DFT results

When MgMoO4 (I4132) is calculated with r2SCAN+U, the energy of formation is -2.33 eV/atom. When MgMoO4 (C2/m) is measured, the formation enthalpy is -335.5 kcal/mol (298 K).
When Lu2ZnS4 (Fd-3m) is calculated with r2SCAN+rVV10, the energy of formation is -1.92 eV/atom.
We ran DFT-r2SCAN on trigonal Ti₃Ag₇C₂ (P3̄m1) and found that its energy of formation is -0.35 eV/atom.
We ran r2SCAN+rVV10 on HgSbTeO6 (P312) and found that its energy of formation is -1.05 eV/atom.
We ran r2SCAN+rVV10 on rhombohedral Ti₂PTe₂ (R3̄m) and found that its energy of formation is -1.04 eV/atom.
When rhombohedral ordered Mg₀.₁₂₅Cd₀.₈₇₅Te₂ (R3̄) is calculated with r2SCAN+rVV10, the energy of formation is -0.36 eV/atom.
We ran DFT-r2SCAN on rhombohedral SrLa₂Si₂S₂ (R3̄m) and found that its energy of formation is -1.72 eV/atom.
We ran r2SCAN+rVV10 on rhombohedral AlGe₈As (R3m) and found that its energy of formation is -0.09 eV/atom.
When hexagonal Ta₃As₂Se (P6̄2m) is calculated with r2SCAN+rVV10, the energy of formation is -0.62 eV/atom.
When tetragonal Tm₂Mo₂O₇ (I4₁/a) is calculated with r2SCAN+U, the energy of formation is -3.00 eV/atom.
When cubic ordered In₀.₅Ga₀.₅F₃ (Fm3̄m) is calculated with HSEsol, the energy of formation is -2.74 eV/atom.
We ran r2SCAN+rVV10 on orthorhombic barium disilicate (BaSi₂O₅) (Pnma) and found that its energy of formation is -3.21 eV/atom. Measurements on BaSi2O5 (Pnma) find a formation enthalpy of -2553 kJ/mol (298 K, calorimetry).
When rhombohedral YZrN₂ (R3̄m) is calculated with DFT (LDA), the energy of formation is -2.14 eV/atom.
We ran DFT-r2SCAN on CaCeNb2O8 (C2) and found that its energy of formation is -3.26 eV/atom.
When orthorhombic CuRe₂O₆ (Immm) is calculated with DFT-r2SCAN, the energy of formation is -1.47 eV/atom.
When K2NaWF6 (Fm-3m) is calculated with r2SCAN+U, the energy of formation is -2.89 eV/atom.
When tetragonal copper iron diselenide (CuFeSe₂) (P4̄m2) is calculated with DFT-r2SCAN, the energy of formation is -0.36 eV/atom.
When hexagonal cobalt monosulfide (CoS) (P6₃mc) is calculated with DFT-r2SCAN, the energy of formation is -0.49 eV/atom. Experiment gives CoS (β, P63/mmc) a formation enthalpy of -19.8 kcal/mol (298 K).
When RuAl3 (P42/mnm) is calculated with DFT-r2SCAN, the energy of formation is -0.52 eV/atom.
We ran DFT-r2SCAN on cubic Sc₂PtZn (Fm3̄m) and found that its energy of formation is -0.89 eV/atom.
When monoclinic SnB₂O₅ (P2₁/c) is calculated with DFT-HSE06, the energy of formation is -2.09 eV/atom.
We ran DFT-r2SCAN on hexagonal Na₅Ca₃Pd (P6̄2m) and found that its energy of formation is -0.13 eV/atom.
When cubic ordered Ga₀.₂₅Al₀.₇₅ (Pm3̄m) is calculated with revTPSS, the energy of formation is 0.00 eV/atom.
We ran r2SCAN+rVV10 on rhombohedral ordered IrSb₂.₂₅As₀.₇₅ (R3) and found that its energy of formation is -0.38 eV/atom.